DFT results

compound; space group; case; theory; remark; calculated band gap [eV]; lab value
orthorhombic CuGeO3; -; -1% (001) biaxial strain; MGGAC; not the ground state; 1.5; unstrained CuGeO3 (orthorhombic chain germanate, Pmma): band gap = 3.5 eV (optical absorption)
ordered Si0.25Ge0.75O2; P1; -; HSE06; -; 6.0; -
Sr2AuAs; R3m; -; GW (G0W0@r2SCAN); -; 0.8; -
Hf2AuC; R3m; lattice fixed to that of Nb2AuC; HSE12s; -; 0.0; -
Tl2PbI4; C2/m; -; r2SCAN+SOC; -; 1.8; -
PdAl2; P-62m; -; HSE06; -; 0.0; -
W2Ti2CuAl3; P4mm; -; HSE06; -; 0.0; -
YAg2In4; P4/mmm; -; HISS; -; 0.0; -
TiRh2Ni; P4/mmm; -; HSE06; -; 0.0; -
Mg2Sc2Co; I4/mmm; -; HISS; -; 0.0; -
SrZnOTe; P63mc; +1.5% (10-10) biaxial strain; LMBJ; -; 3.0; -
NaCuC2; P4/mmm; -; HSE06; -; 2.1; -
SnP; R-3m; -; LAK; doubtful: so small a gap may close between the k-points; 0.1; -
cubic BaTiO3; Pm-3m; -; GW (G0W0@r2SCAN); -; 3.2; band gap = 3.41 eV (thermal gap from high-temperature equilibrium conductivity (above 600 C), conductivity minimum vs PO2)
TaSb2; P4/nmm; -; PBEsol; -; 0.0; TaSb2 (C2/m): band gap = 0 eV (a metal, no gap)
GeSi2C2Sn; P3m1; strained +5.4% in shear between [1-100] and [11-20]; r2SCAN; -; 0.0; -
ordered MgSe0.4Te0.6; I-4m2; lattice fixed to that of Mg5S2Te3; HSE06; -; 3.3; -
CaMgAg; I4mm; -; HSE12s; -; 0.0; -
W2TaNbC4; Pmmm; -; BEEF-vdW; -; 0.0; -
ordered In0.5Ga0.5Sb; P-4m2; strained +5.4% in shear between [110] and [001]; HSE06; -; 0.2; unstrained In0.5Ga0.5Sb (alloy, F-43m): band gap = 0.43 eV
CoNi2Ga; P4/mmm; -2% uniaxial strain along [001]; PBEsol+DMFT; -; 0.0; -
RbK3Zn2As2H2; Pm; ε_[001] = -3.6%, uniaxial; HSE06; -; 2.4; -
AuMgBi; F-43m; at 3 gigapascals; HSE06; -; 0.0; -
HfPdNi2Ge2; P4mm; +3% (001) biaxial strain; HISS+SOC; -; 0.0; -
ScNbC2; R-3m; -; HSE06; -; 0.0; -
MgZrTiO5; Cmc21; at 4 gigapascals; TASK; -; 4.2; -
InAl2N3; P3m1; -; DD-RSH-CAM; -; 2.7; -
Ba2InO3Br; P4/nmm; -2% (001) biaxial strain; SOGGA11-X; -; 5.4; -
Sc2S2Se; Immm; -; M06; -; 2.9; -
KCa2InBr6; R3; lattice fixed to that of KSr2InBr6; HSE06; -; 4.7; -
Cd6MgSe3Te4; R3m; -; HSEsol; -; 1.0; -
CoGaAl2; Cmcm; -; HSE06; -; 0.0; -